Compound, Symmetry, System, observed, Method, Remark, Result
Sc2GaAlN4, P3m1, -, -, HSE, without LO-TO splitting, highest-frequency Γ mode without LO–TO splitting 769 cm^-1
TiSi2-type Al2Ru, -, (100)-plane biaxial strain: +1%, -, HSE, -, atomic volume 14 Å3/atom
RbKAlF5, Pmmm, -, -, r2SCAN+D3(BJ), doubtful, hole effective mass (harmonic mean over directions) 4.566 m₀
AlTiCeLaO6, "R3, No. 146", -, -, HSE, -, max. atomic spin moment m_s 0.991 μB
MgZnO2 (magnesium zinc oxide), "Pmmn, No. 59", -, -, GGA-PBEsol, -, atomic volume 10 Å3/atom
RuWMo2CN, "C2, No. 5", -, -, DFT-LDA, doubtful: it includes the strain energy of another functional's geometry, enthalpy of mixing ΔH_mix from the Imm2 end members Mo3RuCN and W3RuCN 10.33 meV per atom
NbMo intermetallic, "Fd-3m, No. 227", -, -, HSE, -, K_0 237 GPa
CaAlF6, Fm-3m, "+1.5% uniaxial strain along [111], other dimensions held", -, vdW-DF-cx, -, electronic density of states near the Fermi level (within about 0.2 eV) 1.443 states/eV per atom; energy relative to the unstrained structure 0.828 meV per atom; uniaxial stress (tension positive) 0.921 GPa
HfMoGe (hafnium molybdenum germanide), "Pnma, No. 62", (100)-plane biaxial strain: +4.5%, -, SevenNet-l3i5 (machine-learned potential), -, energy relative to the unstrained structure 35.73 meV per atom; mean in-plane stress σ_∥ (positive = tensile) 7.222 GPa
HfMoC2 (hafnium molybdenum carbide), "R3m, No. 160", -, -, r2SCAN+SOC, -, atomic volume 11 Å3/atom
In2Te5, C2/m, +0.75% uniaxial strain along [010], unstrained In2Te5 (C2/c): volume = 35.19 Å³/atom (diffraction), DFT-LDA, -, atomic volume 32 Å3/atom
Ba3Mg2Cu2As4 (barium magnesium copper arsenide), "P-3m1, No. 164", -, -, LDA+SOC, -, atomic volume 24 Å3/atom
MnP-type NiGe, -, -, -, HSE, -, electronic density of states near the Fermi level (within about 0.2 eV) 0.188 states/eV per atom
Ga7N3Sb2As2, "P1, No. 1", -, -, DFT-LDA, doubtful: it includes the strain energy of another functional's geometry, formation energy -0.3 eV per atom
InO (indium oxide), "Immm, No. 71", -, -, HSE, -, calculated smallest valence-to-conduction band gap at the same k-point 1.617 eV
Sc2InGaN4 (scandium indium gallium nitride), "P2/m, No. 10", -, -, GGA-PBEsol, -, formation energy -1.0 eV per atom
Al4HfZrN4, P2/m, -, -, BEEF-vdW, -, K_0 169 GPa
Ga3AlP2Sb2, "C2, No. 5", (100)-plane biaxial strain: -2%, -, r²SCAN, -, lowest optical phonon frequency at Γ (imaginary shown as negative) 75.61 cm^-1; average high-frequency dielectric constant 11.21; mean long-wavelength refractive index 3.348
Ga3AgAs2Se2, "P-4m2, No. 115", "+2.4% equibiaxial strain in (110), other strain components zero", -, HSE, -, lowest optical phonon frequency at Γ (imaginary shown as negative) 37.21 cm^-1
Ba3SSe2, "Immm, No. 71", -, -, DFT-LDA, -, atomic volume 33 Å3/atom
Nb4Mo intermetallic, "I4/m, No. 87", (001)-plane biaxial strain: -1%, -, r²SCAN, -, length of lattice vector a 7.272 Å; lattice parameter c 3.277 Å; D_calc 8.960 g/cm³; mean distance to the closest neighbouring atom 2.782 Å; minimum first-shell distance around Nb 2.782 Å; maximum first-shell bond length around niobium 3.307 Å
Mg2Cu3Ge (magnesium copper germanide), "R-3m, No. 166", -, -, SG4, -, calculated energy gap 0.0 eV
NaIrS2, P-3m1, -, -, GAM, -, elastic Debye temperature θ_D 308.7 K
SiSe2, "I-42d, No. 122", under 1.5 GPa, SiSe2 (Ibam) at ambient pressure: volume = 28.28 Å³/atom (diffraction), PET-OMAD-S (machine-learned potential), -, atomic volume 24 Å3/atom
cubic CaSiO3 perovskite, "Pm-3m, No. 221", -, -, MACE-MPA-0+D3(BJ) (machine-learned potential), without LO-TO splitting, highest-frequency Γ mode without LO–TO splitting 737 cm^-1
Y2RuNiZn, Imm2, -2% biaxial strain in the (001) plane, -, HSE, -, calculated energy gap 0.0 eV
Mg2SeTe, "P3m1, No. 156", under 1.5 GPa, -, mBEEF, -, atomic volume 29 Å3/atom
SiO2, "C222_1, No. 20", -, volume = 15.08 Å³/atom (diffraction), r²SCAN, -, atomic volume 15 Å3/atom
Zn2ZrO4 (zinc zirconium oxide), "Pbam, No. 55", -, -, HSE, -, calculated energy gap 4.4 eV
W6PtAl intermetallic, "Pm-3, No. 200", -, -, r²SCAN, -, e-ph coupling constant 0.285; mean free path l_e of conduction electrons at 300 K 7.062 nm
Al5N4P, "Imm2, No. 44", -, -, PET-OMAD-S (machine-learned potential), -, G_VRH 89.83 GPa; Young's modulus (Voigt–Reuss–Hill average) 227.1 GPa; VRH Poisson's ratio 0.264; empirical-model Hv 13.56 GPa; polycrystalline P-wave velocity 9.531 km s⁻¹; polycrystalline shear wave velocity 5.397 km s⁻¹
Li2O (lithium oxide), "Pnma, No. 62", under uniaxial strain of +0.5% in the [010] direction, unstrained Li2O (Fm-3m): volume = 8.22 Å³/atom (diffraction), r2SCAN+D4, -, atomic volume 8 Å3/atom